crystal; symmetry; experiment; functional; volume [Å³/atom]
Ba2CdAs2; #59; Ba2CdAs2 (Cmc21): volume = 32.18 Å³/atom (150 K, diffraction); r²SCAN; 32.9
CsLa3Ni8Ge6As2; P4/mmm; -; r²SCAN; 18.9
MgBeSiC2; #156; -; HSE06+D3; 9.1
Al7O2; #164; -; r2SCAN+rVV10; 13.4